Computed values

1. Lu2PbI2 (R-3m, #166), -2.25% biaxial strain in the (0001) plane: HISS calculated smallest direct gap 1.077 eV
2. HfZr2TiO8 (Pm, #6), +3% biaxial strain in the (001) plane: DSH calculated smallest direct gap 7.332 eV
3. BiGaSO6 (P312, #149): WC calculated smallest direct gap 2.308 eV
4. AgInGeO4 (I-4, #82): DD-RSH-CAM calculated smallest direct gap 4.396 eV
5. Mg2Cd3Se5 (I-4m2), -0.5% biaxial strain in the (001) plane: DD-r2SCANH calculated smallest direct gap 2.798 eV
6. Na2AgCl3 (Immm, #71), +2% biaxial strain in the (001) plane, other dimensions held: PBEsol calculated smallest direct gap 2.698 eV
7. Ge2ClF5 (I4mm, #107): evGW0@PBEsol calculated smallest direct gap 6.544 eV
8. CdMgO2 (P4/mmm): M05-2X calculated smallest direct gap 7.415 eV
9. orthorhombic bismuth metasilicate (Cmc2_1, #36), -1% uniaxial strain along [100]: DD-r2SCANH calculated smallest direct gap 4.748 eV
10. InGa2N3 (Imm2, #44), +1% biaxial strain in the (100) plane: DD-PBE0 calculated smallest direct gap 1.442 eV
11. rhombohedral dibismuth tritelluride, +3% uniaxial strain along [11-20]: HSE06+D3(BJ) calculated smallest direct gap 0.460 eV, energy relative to the unstrained cell 4.727 meV/atom, uniaxial stress, positive in tension 1.545 GPa [lab value: unstrained Bi2Te3 (R-3m): smallest direct gap 0.18 eV]
12. thallium(I) orthovanadate (Imm2, #44), +1.5% uniaxial strain along [100]: LDA calculated smallest direct gap 2.498 eV
13. Pb2AlNbO6 (Fm-3m, #225), on the lattice of Ba2AlNbO6: PBEsol calculated smallest direct gap 2.618 eV
14. potassium hexafluorophosphate (R-3, #148): DD-r2SCANH+SOC calculated smallest direct gap 14.72 eV
15. NaGeP (R3m, #160): PBE0 calculated smallest direct gap 2.925 eV
16. thallium monochloride (Cmcm, #63): r2SCAN calculated smallest direct gap 2.659 eV [lab value: TlCl (CsCl structure, Pm-3m): smallest direct gap 3.41 eV (4.2 K, X6+ to X6-)]
17. Na2BaSrP2 (P-4m2, #115): HISS calculated smallest direct gap 2.349 eV, hole mass (harmonic mean over directions) 1.149 m_e, shear modulus (Hill average) 15.89 GPa, Young's modulus (Hill average) 41.14 GPa, elastic constant C11 54.75 GPa, elastic constant C12 28.39 GPa
18. CuAl3As2Se2 (P-4m2), on the lattice of CuAl3As2Te2: HISS calculated smallest direct gap 1.975 eV
19. Hg2Zn4S5Se (R3m, #160), -1% biaxial strain in the (0001) plane: PBEsol calculated smallest direct gap 0.466 eV
20. B3As2Sb (Imm2), +2.4% biaxial strain in the (010) plane, other dimensions held: HSE06 calculated smallest direct gap 2.043 eV
21. 2H-ScCuO2 (P6_3/mmc, #194), +1.12% shear strain between [0001] and [11-20]: sX-LDA calculated smallest direct gap 4.270 eV [lab value: unstrained ScCuO2 (3-layer polytype, R-3m): optical gap 3.88 eV (powder, UV-vis absorption spectra)]
22. Al3AsSb2 (P3m1, #156), -0.8% biaxial strain in the (0001) plane: MS0 calculated smallest direct gap 1.093 eV
23. FrRb2TaO4 (I-42m, #121), +1% biaxial strain in the (001) plane: HSE06 calculated smallest direct gap 4.804 eV
24. AgCd2GaSe4 (Pmn21), on the lattice of AgCd2GaS4: HSE06 calculated smallest direct gap 1.854 eV [lab value: unstrained AgCd2GaSe4 (Pmn21): band gap 1.7 eV (293 K, optical absorption edge)]